Simulation summary

## ordered FrKBr0.5Cl1.5 in Pm, #6
DFT-PBEsol results
ΔEf: -1.91 eV atom⁻¹

## NbTaV in Imma, #74, +1.5% shear strain between [100] and [001]
DFT (LDA) results
near-Fermi-level density of states (DOS, window half-width ≈ 0.2 eV): 1.301 states/eV per atom

## Ba2MgSi in Amm2
DFT-PBEsol results
ΔEf: -0.21 eV atom⁻¹

## tantala in Pmmn, #59, +1.5% uniaxial strain along [010]
DFT-PBEsol results
volume per atom: 13.9 Å3/atom
experiment: unstrained Ta2O5 (Pmmm): volume 12.73 Å³/atom (diffraction)

## TaMo5 in Cmmm, #65
vdW-DF3-opt2 results
near-Fermi-level density of states (DOS, window half-width ≈ 0.2 eV): 0.530 states/eV per atom

## La4Y4Bi3Sb in I4mm
hybrid DFT (HSE06) results
computed Eg: 0.00 eV

## ScSnO2 in R-3m, #166
DFT-PBEsol results
lowest zone-centre optic mode frequency (negative when imaginary): 61.52 cm^-1
ab-plane electron-phonon resistivity at 300 K: 7.735 μΩ cm
phonon-limited electrical resistivity ρc at 300 K: 300.9 μΩ cm
λ: 0.459
electronic mean free path ℓ at 300 K: 17.61 nm

## WInO4 in Cmmm, #65
DFT-PBEsol results
lowest zone-centre optic mode frequency (negative when imaginary): 96.95 cm^-1

## TlSeO3F in P21/m, #11
DFT (LDA) results
mh* (harmonic average over directions): 1.479 m0

## LuScTi2O7 in C2, #5
DFT-PBEsol results
volume per atom: 13.5 Å3/atom

## Cs3Ag2AuCl6 in C2/m
rev-vdW-DF2 results
volume per atom: 49.0 Å3/atom

## Ag2CuSiTe4 in I-42m, #121, +1% uniaxial strain along [001]
PET-OMAD-S (machine-learned potential) results
strain energy: 0.296 meV atom⁻¹
uniaxial stress σ (positive in tension): 0.334 GPa